DFT results

Ge1 Pb1 in No. 216 was studied in rev-vdW-DF2, where its mean atomic volume equals 34 Å³/atom.
Within PET-MAD-S 1.6 (machine-learned potential), Ge2 Pb1 Si1 in No. 160 is found to have a bulk modulus K of 55 GPa.
Measurements on In0.5Al0.5P (alloy, F-43m) find a smallest direct gap of 2.69 eV (film, 5 K). Within GGA-PBE, CuPt-ordered In0.5Al0.5P ((0001)-plane biaxial strain: -4.5%) is found to have a calculated VBM–CBM gap of 0.8 eV.
ordered Ge0.5Si2.5N4 in No. 82 was studied in GGA-PBEsol, where its cell parameter a equals 6.500 angstrom, its cell length c equals 6.547 angstrom, its D_calc equals 3.903 g/cc and its mean NN distance equals 1.750 angstrom.
Within GGA-PBEsol, C2 N3 V2 W3 in No. 6 ((001)-plane biaxial strain: +1.5%) is found to have a calculated VBM–CBM gap of 0.0 eV.
Within GGA-PBE, Au1 Bi8 Pd1 in No. 21 (-2.25% axial strain in the [010] direction) is found to have a near-Fermi-level density of states (DOS, window half-width ≈ 0.2 eV) of 0.555 states/eV per atom.
Within PET-OMAD-S (machine-learned potential), Al1 B3 N2 Sb2 in No. 25 (remark: doubtful: it includes the strain energy of another functional's geometry) is found to have an E_form of 0.3 eV per atom.
ordered InP0.75As0.25 in No. 160 ((0001)-plane biaxial strain: +2%) was studied in GGA-PBEsol, where its cell parameter a equals 4.278 angstrom, its cell length c equals 40.61 angstrom, its D_calc equals 4.854 g/cc, its mean NN distance equals 2.566 angstrom, its d_min(As–first shell) equals 2.627 angstrom and its longest As bond length in the first coordination shell equals 2.635 angstrom.
Within PET-MAD-S 1.6 (machine-learned potential), Li1 Na2 S6 Sc3 in No. 10 (remark: without LO-TO splitting) is found to have a highest optical phonon frequency at Γ of 412 cm^-1.
Within r²SCAN, O6 Si2 Ti1 in No. 5 ((100)-plane biaxial strain: +1%) (remark: doubtful) is found to have an electron band mass of 5.99 mₑ.
Mg1 Pb1 Se2 in No. 156 was studied in rSCAN (remark: doubtful: it includes the strain energy of another functional's geometry), where its E_form equals -0.9 eV per atom.
Cu2 Ge2 Sr1 in No. 139 was studied in LDA, where its near-Fermi-level density of states (DOS, window half-width ≈ 0.2 eV) equals 0.301 states/eV per atom.
Experimentally, unstrained Rb2MoO4 (I, monoclinic, C2/m) has a density of 3.877 g/cm³ (X-ray powder diffraction). monoclinic dirubidium molybdate (+2.25% axial strain in the [100] direction) was studied in GGA-PBEsol, where its cell parameter a equals 13.03 angstrom, its b equals 6.151 angstrom, its cell length c equals 7.806 angstrom, its D_calc equals 3.918 g/cc, its mean NN distance equals 2.071 angstrom and its d_min(Rb–first shell) equals 2.806 angstrom.
C1 Mo1 N1 Ru1 in No. 156 was studied in PBE+SOC (remark: doubtful: it includes the strain energy of another functional's geometry), where its E_form equals 0.1 eV per atom.
C1 Ge3 in No. 156 was studied in GFN1-xTB (tight binding), where its mean atomic volume equals 18 Å³/atom.
Within HSE06@PBE, Al1 Ga2 In1 O6 in No. 146 ((0001)-plane biaxial strain: +3%) is found to have a calculated VBM–CBM gap of 3.5 eV.
ZrSi2N4 in Pm (-1.2% uniaxial strain along [010]) was studied in GFN1-xTB (tight binding) (remark: doubtful), where its electron band mass equals 2.88 mₑ.
C1 Cs1 N1 Se1 in No. 62 was studied in MACE-MPA-0 (machine-learned potential), where its E_form equals -0.4 eV per atom.
Within PBE+D3(BJ), Mo3VS8 in Imm2 is found to have a near-Fermi-level density of states (DOS, window half-width ≈ 0.4 eV) of 0.243 states/eV per atom.
Within WC, Al1 N2 Nb1 in No. 156 (constrained to the WAlN2 lattice) is found to have a near-Fermi-level density of states (DOS, window half-width ≈ 0.2 eV) of 0.547 states/eV per atom and a Fermi velocity averaged over the Fermi surface of 2.441 10⁵ m/s.
Within PBE+D3(BJ), Ga5AlP4As2 in Cm (-1.5% biaxial strain in the (100) plane) is found to have a calculated direct gap E_g,dir of 1.357 eV.
Experiment gives Mn (alpha, I-43m) a density of 7.44 g/cm³ (293 K). Within GGA-PBEsol, Mn in Fm-3m is found to have a D_calc of 8.811 g/cc, a mean NN distance of 2.446 angstrom, a cell parameter a of 3.460 angstrom and a ⟨d⟩ from the Mn site to its 12 NNs of 2.446 angstrom.
zirconium(I) chloride in No. 166 was studied in optB88-vdW, where its calculated VBM–CBM gap equals 0.0 eV.
Within LDA, BNT in No. 99 ((001) plane strained biaxially by +1.5%, remaining dimensions unchanged) is found to have a mean NN distance of 1.963 angstrom, a d_min(Na–first shell) of 2.454 angstrom and a longest Na bond length in the first coordination shell of 2.781 angstrom.